Calculated properties

## C15 NbCr2, +1.5% biaxial strain in the (001) plane
r2SCAN+rVV10 results
cell volume per atom: 14 A^3/atom
experiment: unstrained NbCr2 (Fd-3m): volume = 14.13 Å³/atom (diffraction)

## Cs2SrZnBi2 (P-4m2, no. 115)
SevenNet-l3i5 (machine-learned potential) results
cell volume per atom: 44 A^3/atom

## AgGa3As2Te2 (P-4m2, no. 115)
LDA results
heat of formation: -0.2 eV atom⁻¹

## Ba2SrS3 (Immm, no. 71)
PBEsol results
heat of formation: -2.2 eV atom⁻¹